C2H7NO3S (P21/c): calculated and measured properties

Volume
- expt.: 8.54 Å³/atom (120 K, diffraction)
- expt.: 8.68 Å³/atom (296 K, diffraction)
- expt.: 8.58 Å³/atom (150 K, diffraction)
- calculated, r2SCAN+rVV10: 8.14 Å³/atom